First-principles data

| crystal | space group | case | method | result |
|---|---|---|---|---|
| HgTl2F4 | P4/mmm, #123 | - | DFT-r2SCAN | calculated band-gap energy 1.94 eV |
| AuMnF6 | I4/mmm, #139 | - | r2SCAN+U | density 4.39 g cm⁻³ |
| hübnerite (manganese(II) tungstate) | - | - | a Pourbaix diagram (r2SCAN+rVV10, with tabulated energies of ions and oxides) | worst-case fractional loss of atoms except O and H by dissolution or volatilisation at pH 0 for potentials from 1.23 to 1.8 V 50 %; volume ratio of oxygen-containing solid products to the parent phase at its least stable potential between 1.23 and 1.8 V at pH 0 0.8; max. ΔG_pbx (pH 0, 1.23 to 1.8 V) 0.34 eV atom⁻¹ |
| Pt5Ga2Si | Pbam | - | DFT-PBE | total magnetic moment per atom 0.00 μ_B/atom |
| MoCr2C2 | Cmcm | no spin | DFT-r2SCAN | mean atomic volume 9.7 Å^3/atom |
| Fr2Rb2Al5F19 | P4mm | - | DFT-r2SCAN | calculated band-gap energy 6.82 eV |
| Mg6Y2S9 | P-31m, #162 | - | DFT-HSE06 | mean atomic volume 19.8 Å^3/atom |
| β-diantimony trioxide | - | - | DFT-r2SCAN | total magnetic moment per atom 0.00 μ_B/atom |
| FeNdBa2O5 | Ima2, #46 | - | r2SCAN+U | heat of formation -2.85 eV atom⁻¹ |
| Mn4SeS3 | P3m1, #156 | - | DFT-r2SCAN | heat of formation -1.07 eV atom⁻¹ |
| YbOBr | P4/nmm | - | DFT-r2SCAN | heat of formation -2.83 eV atom⁻¹ |
| VMnCaTe3 | P-6m2, #187 | - | r2SCAN+rVV10 | max. atomic moment 4.44 Bohr magnetons; magnetisation μ0M 0.00 T; magnetic energy difference ΔE = E_other − EFM (lowest-energy other order) -102 meV per magnetic atom |